Calculations on hexagonal ordered Ca2NCl0.5I0.5 (P-6m2) (at a pressure of 8 GPa) with DFT-r2SCAN yield a computed bandgap energy of 2.56 eV. Calculations on tetragonal GaAuNi2 (P4/mmm) ((001)-plane biaxial strain: +1.2%) with DFT-PBEsol yield an atomic volume of 12.9 Å³ per atom. Calculations on hexagonal VYB4 (P6/mmm) with DFT (LDA) yield a ΔHf of -0.75 eV per atom. Calculations on tetragonal TlCs4Br5 (I4) with LAK (remark: doubtful) yield a conduction-band effective mass of 0.78 m_0. Calculations on cubic ZnRuHf2 (Fm-3m) with SevenNet-l3i5 (machine-learned potential) yield a ΔHf of -0.41 eV per atom. With rev-vdW-DF2, we obtain for triclinic VS2IBr (P-1) (constrained to the NbS2IBr lattice) a computed min. direct gap of 0.840 eV. Calculations on tetragonal Pb2NiRhCa (I-4m2) with DFT-PBEsol yield an atomic volume of 21.8 Å³ per atom. With r²SCAN+D3(BJ), we obtain for ScSb3Se2Te4 (Pm) a harmonic mean of the directional hole effective masses of 0.236 m_0. With optB88-vdW, we obtain for orthorhombic WRuO5 (Amm2) a density of states within about 0.2 eV of the Fermi energy of 0.255 states/eV per atom. Calculations on orthorhombic TaZrLa2Ge2 (Immm) with DFT-PBEsol yield a lowest Γ-point phonon frequency excluding acoustic modes (imaginary reported as negative) of 74.97 cm⁻¹. Calculations on monoclinic NiMg5O6 (C2/m) with AK13 (remark: doubtful) yield a harmonic mean of the directional hole effective masses of 1.783 m_0. As measured, WO3 (P21/c) has a volume of 13.24 Å³/atom (diffraction). Calculations on orthorhombic tungstic oxide (Pnma) with MACE-MPA-0 (machine-learned potential) yield an atomic volume of 14.3 Å³ per atom.